Computed values

Compound  Symmetry  System  Method  Calculated smallest valence-to-conduction band gap at the same k-point [eV]  measured
InScZnO4  R3m  -  DFT-PBEsol  1.826  -
zinc silicate-II  -  (110) slab, film thickness 7.5 Å  DFT-PBE  2.404  bulk Zn2SiO4 (willemite, R-3): band gap 5.4 eV
Li2TaNbO6  R-3  -  DFT-PBEsol  3.003  -
SnGe2O6  C2/c  (001) slab, film thickness 5.3 Å  DFT-PBE  1.478  -
aluminum chloride  C2/m  two-dimensional (2D) nanosheet, 3-layer-thick film  HSE06@PBE  6.845  -
aluminum nitride  -  (001) slab, about 10 Å thick, with scandium in place of the outermost aluminum  revPBE  0.474  -
rock-salt sodium fluoride  -  (001) slab, film thickness 4.7 Å  HSE06@PBE  7.540  bulk NaF (Fm-3m): band gap 11.5 eV (approximate)
GaAlN2  Cm  (010) slab, film thickness 7.9 Å  DFT-PBE  2.263  -
β-magnesium chloride  P-3m1  two-dimensional (2D) nanosheet, 1-layer-thick film  HSE06@PBE  7.441  bulk MgCl2 (R-3m): band gap 9.2 eV
CdZnSe2  P3m1  (11-20) slab, film thickness 4.1 Å  HSE06@PBE  3.301  bulk CdZnSe2 (alloy, F-43m): band gap 2.1 eV (experimental value quoted from Adachi's 2009 compilation)
TlIn2P3  P3m1  -  HSEsol  0.589  -
indium phosphide  -  (110) slab, about 8 Å thick, with arsenic in place of the outermost phosphorus  DFT (LDA)  0.960  -
Bi2Sb2STe5  Pm  two-dimensional (2D) nanosheet, 1-layer-thick film  DFT (LDA)  0.996  -
rutile titanium dioxide  -  (110) slab, film thickness 13.0 Å  r2SCAN+rVV10  2.466  bulk TiO2 (rutile, P42/mnm): smallest direct gap 3.2 eV
MgZnO2  R-3m  (11-20) slab, film thickness 9.0 Å  PBEsol+U  1.362  MgZnO2 (alloy, P63mc): band gap 4.5 eV (film)
zircon lutetium orthovanadate  -  (110) slab, film thickness 9.9 Å  DFT-HSE06  4.213  bulk LuVO4 (I41/amd): band gap 3.87 eV (luminescence excitation spectra)